First-principles data

compound & symmetry & system & theory & result & expt. \\
\hline
BrF5K2Os & #107 & - & DFT-PBE & volume 21.0 Å³/atom & - \\
GaAlP2 & Cm & +2.4% uniaxial strain along [010], other dimensions held & PBEsol+D3(BJ) & hole mass (harmonic mean over directions) 0.339 m_e & - \\
silicon carbide & #38 & (001) in-plane biaxial strain of +3% & DFT-PBE & volume 11.7 Å³/atom & unstrained SiC (R3m): volume 10.33 Å³/atom (diffraction) \\
AlInO5Zn2 & #194 & (0001) in-plane biaxial strain of +1% & DFT-r2SCAN & energy relative to the unstrained cell 2.010 meV/atom; mean in-plane stress, positive in tension 2.787 GPa & - \\
Pb3Si5 & #38 & sheared by +3.6% between the [001] and [010] axes & AM05 & density of states within about 0.2 eV of the Fermi level 0.287 states/eV per atom; energy relative to the unstrained cell 2.192 meV/atom; shear stress 0.736 GPa & - \\
SnGeSSe & - & sheet, +1% biaxial strain in its plane & HSEsol & calculated smallest direct gap 1.655 eV & - \\
Ru2Ta3 & #123 & (100) in-plane biaxial strain of +1%, no out-of-plane cell relaxation & DFT-PBEsol & calculated band gap 0.00 eV & - \\
AuCu4Pd3 & #25 & under uniaxial strain of -1% in the [001] direction & PET-OMat-S (machine-learned potential) & volume 13.9 Å³/atom & - \\